DFT results

Crystal; Symmetry; System; Method; Remark; Result; expt.
In5Al2N3As4; R3m, #160; -; PBEsol; -; average volume per atom 20.8 Å³/atom; -
Cs3NbO2S2; Imm2, #44; -; vdW-DF3-opt1; -; electron effective mass 0.60 m_0; -
Sc5PdGa4; P4/mmm; -; PBEsol+DMFT; -; "largest persistent d-electron local moment in the paramagnet 0.022 μB; instantaneous d-shell moment (maximum over sites) 0.771 μB; quasiparticle mass renormalization 1.002"; -
intermetallic CrCo3; P63/mmc, #194; -; MEAM (force field); -; average volume per atom 11.1 Å³/atom; -
carbon dioxide-III; Cmce, #64; -2.4% [100] uniaxial strain; HSE06+D3; -; theoretical band gap Eg 8.33 eV; -
yttrium scandium gallium oxide Y5ScGa2O2; Amm2, #38; -; BLYP; -; average DOS within approximately ±0.2 eV of the Fermi level 0.758 states/eV per atom; -
trigonal elemental selenium; P3221, #154; -; LDA; without LO-TO splitting; highest-frequency Γ mode without LO–TO splitting 199 cm-1; highest zone-centre phonon 236 cm⁻¹ (chain-structured selenium, powder, Raman spectroscopy)
Be2ZnHg5S8; C2; -; SG4; -; average volume per atom 21.1 Å³/atom; -